DFT results

Crystal & Symmetry & measured & Theory & Result \\
\hline
Sr2PtCuP2 & P-6m2 & - & r2SCAN & real part of the dielectric function at 633 nm 3.3; imaginary dielectric function ε2(633 nm) 5.9 \\
C₄H₄Br₂CuN₈O₆ & P2₁/c & - & r2SCAN+rVV10 shifted to the HSE06 gap & refractive index n (λ → ∞) 1.80; electronic dielectric constant 3.24; n at 589 nm 1.84; optical anisotropy Δn in the long-wavelength limit 0.175; 589 nm birefringence 0.185; Abbe number Vd 31 \\
Eu1 Mn1 Os1 P2 & I-4m2 & - & r2SCAN & distance between the nearest manganese and phosphorus atoms 2.35 Å; distance between the nearest osmium and phosphorus atoms 2.35 Å; distance between the nearest europium and phosphorus atoms 3.15 Å \\
C₅H₄ClNO₃S & P2₁/c & - & r2SCAN+rVV10 & magnitude of e²qQ/h at the S site 4.45 MHz; highest pure quadrupole resonance frequency of sulfur 2.32 MHz; EFG Vzz (Cl) 36.1 ×10²¹ V/m²; chlorine electric field gradient (EFG) asymmetry parameter 0.26; magnitude of e²qQ/h at the Cl site 71.3 MHz; highest pure quadrupole resonance frequency of chlorine 36.1 MHz \\
Mg1 Rh3 Sr3 & Cmcm & - & r2SCAN & product of resistivity and electron mean free path along the least favourable axis 52.3 ×10⁻¹⁶ Ω m² \\
Ir2 N1 Zr4 & Fd-3m & - & r2SCAN & heat of formation -1.2 eV atom⁻¹ \\
Tl2Te3 & Cc & Tl2Te3 (C2/c): band gap = 0.7 eV (single crystal, conductivity and Hall effect), band gap = 0.68 eV & HSE06 & theoretical minimum direct band gap 1.17 eV; theoretical energy gap including spin-orbit interaction 0.52 eV; theoretical smallest same-k valence-to-conduction gap with SOC 1.01 eV \\
C10H6Cl6N2Zn & P-4b2 & - & r2SCAN+rVV10 & energy above the convex hull 228 meV/atom; E_coh per atom 4.65 eV atom⁻¹; ρ_calc 2.14 g/cm^3 \\
As2 Mn1 Sc3 Zr3 & P-62m & - & r2SCAN & distance between the nearest zirconium and manganese atoms 2.65 Å; distance between the nearest zirconium and arsenic atoms 2.85 Å; distance between the nearest scandium and arsenic atoms 2.96 Å \\
Ag₅IO₆ (pentasilver orthoperiodate) & R-3c & - & r2SCAN & bulk modulus B 102 GPa \\
Ag3Au4Al2 & C2/m & - & r2SCAN & density of states at the Fermi energy including spin-orbit interaction 0.23 per eV per atom \\
C₁₁H₂₀PPd & P-1 & - & r2SCAN+rVV10 & number of electrons in occupied 1s states per H atom 0.7; occupied H 1s band centre relative to the VBM -6.21 eV \\